DFT results

formula  symmetry  case  functional  volume per atom [Å³/atom]  observed
orthorhombic Co3 Fe3 Pt2  #47  +0.75% uniaxial deformation along [100]  EAM (force field)  11.9  -
C15 ZrZn<sub>2</sub>  -  -  PET-OMat-S (machine-learned potential)  17.0  volume = 16.86 Å³/atom (diffraction)
TiMoN  P3m1  -  DFT (LDA)  11.8  -
rhombohedral ordered Ge<sub>0.75</sub>Si<sub>0.25</sub>O<sub>2</sub>  #148  under biaxial strain of -3% in the (10-10) plane  PET-MAD-S 1.6 (machine-learned potential)  7.9  -
Ti2WN3  I4/mmm  -  DFT (PBEsol)  9.5  -
Zn3InAlO6  R3m  -3% biaxial strain in the (0001) plane  PET-OMAD-S (machine-learned potential)  11.1  -
kappa-carbide Co<sub>3</sub>AlC  -  -  DFT (PBEsol)  10.0  -
Sr2RuSnO6  I4/m  -  DFT (PBE)  13.2  -